First-principles data

Task: estimate the DFT-r2SCAN result for the FeB-type hafnium monosilicide (001) surface (5.2 Å thick film).
Answer: average nearest-neighbour interatomic distance 2.543 Å, height difference between the highest and lowest nuclei in the film 4.186 Å and min. internuclear distance 2.395 Å

Experimentally, undoped Ba5Nb4O15 (P-3m1) has a band gap of 3.8 eV.
Task: estimate the DFT-HSE06 result for Au substituting for Nb (6-fold site) in Ba5Nb4O15 (P-3m1) (1 in 4).
Answer: theoretical maximum bandgap in the neighbourhood of the Fermi energy 3.124 eV and theoretical gap between the highest occupied and lowest unoccupied levels 3.124 eV

Task: estimate the WC result for a chlorine dopant on an oxygen site (Cl_{O}) (site 3 of 3) in KBa₃Nb₄O₁₂ (P4/mmm, No. 123) (1/24 substitution).
Answer: D(E) averaged from about 0.4 eV below to about 0.4 eV above E_F 0.247 states/eV per atom

Task: estimate the DFT-PBEsol result for a neutral Y vacancy in Sr2YAgSe4 (P2/m) (32-atom cell, from the pure elements) (remark: doubtful).
Answer: energy of formation 6.9 eV

Task: estimate the DFT-HSE06 result for Y₅AuSe₄ (I4/m, No. 87).
Answer: D(E) averaged from about 0.4 eV below to about 0.4 eV above E_F 0.334 states/eV per atom

Q: What does DFT-PBEsol give for a lead dopant on a gallium site (Pb_{Ga}) in chromium gallium carbide MAX phase (with 25% lead) (remark: doubtful)?
A: The total spin moment m_s of the cell is 0.759 μ_B and the highest spin moment of any atom is 0.346 μ_B.

Q: What does DFT-HSE06 give for the LiSrZnF₆ (112̄0) surface (P312, No. 149) (7.7 Å thick film)?
A: The D(E) averaged from about 0.2 eV below to about 0.2 eV above E_F is 0.604 states/eV per atom.

Q: What does DFT-PBEsol give for a neutral vacant nitrogen site (Va_{N}) in Mg₂Sc₆N (Fm3̄m, No. 225) (36-atom host supercell, chemical potentials taken from the elemental phases)?
A: The energy of formation is 4.7 eV.

Task: estimate the MS-PBEl result for the (100) surface of SrLaSi4 (I-4m2) (8.7 Å film) (remark: doubtful: it includes the strain energy of another functional's geometry).
Answer: surface energy per unit area 0.9 J/m2

Q: What does DFT-r2SCAN give for the CaCu₂Zn₂ (100) surface (I4/mmm, No. 139) (6.2 Å thick film)?
A: The D(E) averaged from about 0.2 eV below to about 0.2 eV above E_F is 0.365 states/eV per atom.

Experimentally, AgInTe2 (I-42d) has a formation enthalpy of -123 kJ/mol.
Q: What does DFT-PBEsol give for silver indium telluride (Pna2₁, No. 33)?
A: The E_f is -0.2 eV per atom.

When H4NF (P63mc) is measured, the volume is 10.17 Å³/atom (diffraction).
Q: What does MS2 give for H₄NF (P4̄3m, No. 215)?
A: The V/N is 6 Å³ per atom.

Q: What does optB88-vdW give for a nickel dopant on a copper site (Ni_{Cu}) in LaScCu₄ (Cmmm, No. 65) (1/16 substitution) (remark: doubtful: it includes the strain energy of another functional's geometry)?
A: The substitution energy E_sub is -0.3 eV.

Q: What does DFT-r2SCAN give for a scandium dopant on a hafnium site (Sc_{Hf}) in ordered Hf₀.₅Ti₀.₅Ga (P4/mmm, No. 123) (1/8 substitution)?
A: The D(E) averaged from about 0.4 eV below to about 0.4 eV above E_F is 0.631 states/eV per atom.

Q: What does DFT-r2SCAN give for a neutral La vacancy (site 1 of 2) in La2Pd2PAsO2 (P4mm) (32-atom cell, from the pure elements)?
A: The energy of formation is 7.3 eV.

Q: What does EAM (force field) give for the Co₅Ni₂ (001) surface (C2/m, No. 12) (16.2 Å thick film)?
A: The surface energy per unit area is 3.1 J/m2.

Q: What does DFT-HSE06 give for Ti₂TaMo₂ (R3̄m, No. 166)?
A: The theoretical bandgap energy is 0.0 eV.

Task: estimate the DFT-PBEsol result for NiRu₂Si₂ (Pmma, No. 51).
Answer: V/N 13 Å³ per atom

Task: estimate the DFT-PBEsol result for a neutral vacant indium site (Va_{In}) in InAl₃P₃Sb (R3m, No. 160) (32-atom host supercell, chemical potentials taken from the elemental phases).
Answer: energy of formation 3.5 eV

Task: estimate the DFT-r2SCAN result for an iron dopant on a copper site (Fe_{Cu}) (site 2 of 2) in CaMg₆Cu₆ (C2/m, No. 12) (1/12 substitution).
Answer: D(E) averaged from about 0.4 eV below to about 0.4 eV above E_F 0.402 states/eV per atom, DOS spin polarization near E_F -2.69 %, total spin moment m_s of the cell 2.657 μ_B and highest spin moment of any atom 2.972 μ_B

Task: estimate the DFT-r2SCAN result for the (110) surface of Sr2Ni3 (Cmce) (4.5 Å film).
Answer: surface energy per unit area 0.7 J/m2

Task: estimate the DFT-PBEsol result for the ZrMoSi (001) surface (Pnma, No. 62) (12.3 Å thick film).
Answer: D(E) averaged from about 0.2 eV below to about 0.2 eV above E_F 0.583 states/eV per atom

Task: estimate the vdW-DF-C09 result for the ZrNiSi (001) surface (I4/mmm, No. 139) (12.9 Å thick film).
Answer: work function Φ 2.5 eV

Task: estimate the DFT-HSE06 result for the Ga₂BAs₂Sb (100) surface (Imm2, No. 44) (5.8 Å thick film).
Answer: average nearest-neighbour interatomic distance 2.227 Å, height difference between the highest and lowest nuclei in the film 4.374 Å and min. internuclear distance 2.020 Å